First-principles data

[r²SCAN] alpha-TeO2: enthalpy of formation = -1.06 eV/atom [experimental value: formation enthalpy -322.7 kJ/mol (298.15 K)]
[PBE] CaY2As2 (P4/mbm, No. 127): enthalpy of formation = -1.17 eV/atom